Computed values

Task: estimate the MACE-MPA-0 (machine-learned potential) result for orthorhombic BaAu2SiTe4 in No. 23.
Answer: bulk modulus K 23 GPa

Experiment gives SnSSe (alloy, P-3m1) a band gap of 1.59 eV (nanostructure, diffuse reflectance).
Task: estimate the HSE06+D3(BJ) result for Janus SnSSe in P3m1 (+3% uniaxial strain along [11-20]).
Answer: calculated band gap 1.5 eV

Task: estimate the PBE0 result for orthorhombic HfSn3O8 in No. 47.
Answer: calculated band gap 4.2 eV

Task: estimate the TPSS result for orthorhombic NiRh3Al6 in No. 38 (remark: doubtful: it includes the strain energy of another functional's geometry).
Answer: formation energy per atom -0.8 eV atom⁻¹

Task: estimate the OFR2 result for trigonal SrCa2Se3 in No. 164.
Answer: cell volume per atom 27 Å3/atom

Q: What does DFT-r2SCAN give for orthorhombic Y2Co3RuP4 in No. 21?
A: The cell volume per atom is 14 Å3/atom.

Q: What does DFT-PBEsol give for tetragonal MgCd2S2Se in No. 119 (+1.6% equibiaxial strain in (001))?
A: The minimum optical phonon frequency ω_min at the Γ point (imaginary modes negative) is 46.61 cm-1, the κl,avg (300 K) is 6.963 W/m-K, the κL perpendicular to c at 300 K is 7.792 W/m-K and the κl,avg (300 K, no isotope scattering) is 7.130 W/m-K.

Task: estimate the BEEF-vdW result for trigonal SrCaAu2Ga2 in No. 164.
Answer: cell volume per atom 24 Å3/atom

Task: estimate the MEAM (force field) result for Cu3Au-type PtCu3 (+3% uniaxial deformation along [110]).
Answer: minimum optical phonon frequency ω_min at the Γ point (imaginary modes negative) 99.14 cm-1

Task: estimate the DFT-PBEsol result for tetragonal MgB2GeN4 in No. 121 (at a pressure of 16 GPa).
Answer: static εr 10

Q: What does PET-OMat-S (machine-learned potential) give for monoclinic Ca3V2O8 in No. 12?
A: The cell volume per atom is 14 Å3/atom.

Q: What does PET-OMAD-S (machine-learned potential) give for tetragonal Ir3PtSi4 in No. 123?
A: The c44 is 19.26 GPa, the Poisson's ratio νH in the Hill approximation is 0.425, the vL (polycrystal) is 4.608 km s⁻¹, the S-wave velocity of the polycrystalline material is 1.666 km s⁻¹ and the Debye temperature (elastic) is 237.5 K.

Task: estimate the DFT-PBEsol result for SrPbHf2O6 in Imm2.
Answer: unit cell dimension a 5.784 angstrom, lattice constant b 8.111 angstrom, lattice constant c 5.816 angstrom, D_calc 9.103 g/cm³, average nearest-neighbor distance 2.167 angstrom and average distance from O to its 2 nearest neighbors 2.079 angstrom

Q: What does DFT-PBEsol give for tetragonal Pt2AgGa in No. 123?
A: The electronic DOS in a window of about ±0.2 eV centered on the Fermi energy is 0.231 states/eV per atom, the average vF is 10.51 10⁵ m/s, the GH is 58.41 GPa, the VRH-averaged elastic modulus E is 159.1 GPa, the c11 is 291.3 GPa and the c12 is 121.2 GPa.

Task: estimate the SevenNet-0 (machine-learned potential) result for tetragonal Ti3Mn2Pd in No. 123 (in the Hf3Mn2Pd lattice).
Answer: minimum optical phonon frequency ω_min at the Γ point (imaginary modes negative) -66.75 cm-1

Q: What does vdW-DF2 give for TaZn2Si in P4/mmm (remark: doubtful: it relaxed to a cell whose proportions differ from the given one's by over 8%)?
A: The in-plane ρ0 × λ (⊥ c) is 10.11 10⁻¹⁶ Ω m² and the bulk resistivity × MFP, c direction is 12.03 10⁻¹⁶ Ω m².

Task: estimate the DFT-r2SCAN result for orthorhombic LaTi2Rh2 in No. 69.
Answer: unit cell dimension a 6.084 angstrom, lattice constant b 6.088 angstrom, lattice constant c 10.76 angstrom, D_calc 7.339 g/cm³, average nearest-neighbor distance 2.687 angstrom and average distance from Rh to its 5 nearest neighbors 2.568 angstrom

Task: estimate the r2SCAN+rVV10 result for PbTiS2Se2 in P3m1.
Answer: D_calc 5.612 g/cm³, average nearest-neighbor distance 2.600 angstrom, unit cell dimension a 3.688 angstrom, lattice constant c 23.97 angstrom and average of the 6 shortest interatomic distances from the Pb site 2.707 angstrom

Task: estimate the DFT-r2SCAN result for tetragonal WIr4Al5 in No. 123.
Answer: electronic DOS in a window of about ±0.2 eV centered on the Fermi energy 0.386 states/eV per atom

Task: estimate the rVV10 result for trigonal Zn2Al2Se5 in No. 164.
Answer: cell volume per atom 23 Å3/atom

Q: What does DFT-HSE06 give for Mo3Al5 in Cmmm (remark: doubtful: it includes the strain energy of another functional's geometry)?
A: The formation energy per atom is -0.2 eV atom⁻¹.

Task: estimate the r2SCAN+D4 result for Ca3S2Se in P-3m1 (-1.2% biaxial strain in the (10-10) plane).
Answer: calculated direct band gap 3.251 eV

Task: estimate the AM05 result for monoclinic SrCa2PbTe2Se2 in No. 10.
Answer: cell volume per atom 31 Å3/atom

Task: estimate the DFT-r2SCAN result for Ca6Se4S in C2.
Answer: cell volume per atom 27 Å3/atom

Q: What does optB88-vdW give for tetragonal Mg6SiAl in No. 123?
A: The cell volume per atom is 20 Å3/atom.

Q: What does DFT-HSE06 give for trigonal Mg2LaAs2 in No. 164 (remark: without LO-TO splitting)?
A: The highest Γ-point phonon frequency is 275 cm-1.

Task: estimate the DFT-PBEsol result for orthorhombic ordered In0.75Al0.25P in No. 38.
Answer: minimum optical phonon frequency ω_min at the Γ point (imaginary modes negative) 52.60 cm-1, κl,avg (300 K) 28.97 W/m-K and κl,avg (300 K, no isotope scattering) 29.09 W/m-K

Q: What does PET-OMat-S (machine-learned potential) give for monoclinic Ba2Mg4Se5S in No. 5?
A: The bulk modulus K is 45 GPa.

Q: What does DFT-r2SCAN give for AgInSe2 in R-3m (+1.5% uniaxial strain along [1-100])?
A: The strain energy per atom is -1.036 meV per atom and the uniaxial stress (tension positive) is 0.392 GPa.

Task: estimate the DFT-PBEsol result for Mg2Pd2Al in Immm.
Answer: Debye temperature (elastic) 326.4 K

Q: What does DFT (LDA) give for trigonal Ga2Al4P3Sb3 in No. 156 (remark: doubtful: it includes the strain energy of another functional's geometry)?
A: The formation energy per atom is -0.2 eV atom⁻¹.

Q: What does DFT-r2SCAN give for tetragonal ZnPtPd2 in No. 123?
A: The bulk resistivity × MFP, c direction is 6.301 10⁻¹⁶ Ω m².